DFT results

[TM] PdPtGe (space group P63mc), -1.2% biaxial strain in the (0001) plane: DOS near EF (about ±0.2 eV) = 0.320 states/eV per atom
[r2SCAN meta-GGA] Na4Y2ScInSe8 (space group C2/m, #12): cell volume per atom = 24.6 Å³/atom
[DFT (PBEsol)] K2AuLiTe2 (space group C2/m, #12): cell volume per atom = 36.1 Å³/atom
[r2SCAN meta-GGA] FeCo2S4 (space group C2/m, #12) (remark: doubtful: it relaxed to a cell whose proportions differ from the given one's by over 8%): calculated bandgap energy = 0.00 eV
[DFT (PBEsol)] CeIr3B (space group Pm-3m), -0.8% biaxial strain in the (001) plane: density ρ = 16.21 g/cc, average distance from each atom to its closest neighbor = 2.274 Å, shortest B nearest-neighbour distance = 2.094 Å, longest B bond length in the first coordination shell = 2.125 Å, out-of-plane strain ε⊥ for the (001) orientation = 0.703 %
[HSE06 hybrid DFT] InGaO3 II: unit-cell edge length a = 3.320 Å, lattice parameter c = 12.06 Å, density ρ = 6.707 g/cc, average distance from each atom to its closest neighbor = 1.990 Å, shortest Ga nearest-neighbour distance = 1.917 Å, longest Ga bond length in the first coordination shell = 1.964 Å; vs experiment: a = 3.31, c = 12.039 Å (diffraction)
[optB88-vdW] Mo2VSe6 (space group C2/m, #12): magnetic moment = 0.04 μB/atom
[HSE06+D3] rhombohedral Se (space group R-3), at 1.5 GPa (remark: doubtful: two programs disagree under rev-vdW-DF2): unit-cell edge length a = 11.07 Å, average distance from each atom to its closest neighbor = 2.347 Å, shortest Se nearest-neighbour distance = 2.347 Å, longest Se bond length in the first coordination shell = 2.347 Å; vs experiment: Se (rhombohedral, R-3) at ambient pressure: a = 11.4 Å (X-ray diffraction)